Computed values

Crystal; Space group; experimental value; Functional; Volume per atom [A^3/atom]
La5Sb; Cmmm, No. 65; -; r²SCAN; 33.8
Pr2MgGe2; P4/mbm, No. 127; volume 24.42 Å³/atom (diffraction); r²SCAN; 25.1
CaLa2Y4; R-3m; -; r²SCAN; 36.0
K4TlBr5; I4/m, No. 87; -; r²SCAN+rVV10; 35.2
Na4Cr3UO14; P-1, No. 2; volume 14.53 Å³/atom (diffraction); r²SCAN; 14.4
Mo2Pt; I41/amd, No. 141; -; r²SCAN; 15.3
MgNi2RhN; P4/mmm; -; r²SCAN; 11.6
Ba3SrPt3; R-3, No. 148; -; r²SCAN; 34.1
Cs2PtBr3Cl; Amm2, No. 38; -; r²SCAN+rVV10; 39.0
CsYMnSe3; Cmcm, No. 63; -; r²SCAN+rVV10; 30.2
ordered Zr0.5Ti0.5IrSb; Pm, No. 6; -; r²SCAN; 20.2
CaMg2Ir; Pnma, No. 62; -; r²SCAN; 21.5
Rb2KThF8; I-4m2, No. 119; -; r²SCAN; 19.7
NaTlMoBr6; P-31c, No. 163; -; r²SCAN+U+rVV10; 30.2
Pm(SeO3)Cl; Pnma; -; r²SCAN; 19.9
TaNi2Pt; Cmcm; -; r²SCAN; 13.2
MgMn6O12; Cc, No. 9; -; r²SCAN+U; 10.4
Cr5Mn4; I4/mmm, No. 139; -; r²SCAN; 14.1
Zr5MnFe4; P4/mmm, No. 123; -; r²SCAN; 16.8
Li4MnTiO6; C2; -; r²SCAN+U; 8.5
YAuS2; C2/c; -; r²SCAN+rVV10; 24.4
Ag5GeTe6; C2/m, No. 12; -; r²SCAN+rVV10; 24.5
Mg2Hf2Ir3; R-3m; -; r²SCAN; 18.2
YGe2; Cmmm, No. 65; -; r²SCAN; 21.5
La4CuAu; Pnma, No. 62; -; r²SCAN; 29.2
TlCu(SO4)2; P-3, No. 147; -; r²SCAN; 13.6
Pb2HgNpO6; R3, No. 146; -; r²SCAN; 15.8
La2Pd12P7; P-3, No. 147; -; r²SCAN; 16.1
TiCoNiGe; I-4m2, No. 119; -; r²SCAN; 12.3
YInBi2; P4/mmm, No. 123; -; r²SCAN+rVV10; 28.7
ScZr2TiBi2; I4mm; -; r²SCAN; 23.8
MgV2O2(BO3); Pbam, No. 55; -; r²SCAN+U; 9.7